In2 N1 P1 in P3m1 by DFT (PBE) → lowest optical phonon at the zone centre (negative if imaginary) 60.65 cm⁻¹
Al2 Ga1 N3 in Immm, uniaxial strain ε = -0.8% along [100] by DFT (PBEsol) → lowest optical phonon at the zone centre (negative if imaginary) 198.1 cm⁻¹, mean electronic relative permittivity 5.908, long-wavelength refractive index (mean over directions) 2.430 [experiment: Al2 Ga1 N3 (alloy, P63mc): refractive index 2.174 (film, in the basal plane, prism coupling at 632.8 nm)]
4H-Ge in P63/mmc, +5.4% shear strain between [1-100] and [11-20] by GFN1-xTB (tight binding) → lowest optical phonon at the zone centre (negative if imaginary) 40.48 cm⁻¹
Ba1 C1 Cl1 N1 Te1 in P2_1/m by DFT (PBE) → lowest optical phonon at the zone centre (negative if imaginary) 36.12 cm⁻¹, mean electronic relative permittivity 3.847, long-wavelength refractive index (mean over directions) 1.961
Cr1 Mn1 Se2 in P4/mmm by SevenNet-l3i5 (machine-learned potential) → lowest optical phonon at the zone centre (negative if imaginary) 62.58 cm⁻¹
As6 Ga5 In1 in P3m1 by DFT (PBEsol) → lowest optical phonon at the zone centre (negative if imaginary) 33.62 cm⁻¹
ordered GaTe0.5Se0.5 in P-3m1, +2.4% biaxial strain parallel to (0001) by PET-OMAD-S+D3(BJ) (machine-learned potential) → lowest optical phonon at the zone centre (negative if imaginary) 15.22 cm⁻¹
SrGeN2 in P4/nmm by MACE-MPA-0 (machine-learned potential) → lowest optical phonon at the zone centre (negative if imaginary) 97.14 cm⁻¹
Cl1 Ga1 Hg1 S2 in P2/m by DFT (PBE) → lowest optical phonon at the zone centre (negative if imaginary) -52.50 cm⁻¹
Al2 Ga1 in P-3m1, +2.4% biaxial strain parallel to (0001) by DFT (PBEsol) (remark: doubtful: the k-mesh, or the interpolation on it, may be too coarse) → lowest optical phonon at the zone centre (negative if imaginary) 75.67 cm⁻¹
Cd1 I8 Na6 in Fm-3m by DFT (PBEsol) → lowest optical phonon at the zone centre (negative if imaginary) 37.21 cm⁻¹, mean electronic relative permittivity 3.653, long-wavelength refractive index (mean over directions) 1.911, birefringence (extraordinary less ordinary index) 0.000
In1 Sb1 Se3 in Immm by MACE-MPA-0 (machine-learned potential) → lowest optical phonon at the zone centre (negative if imaginary) -85.16 cm⁻¹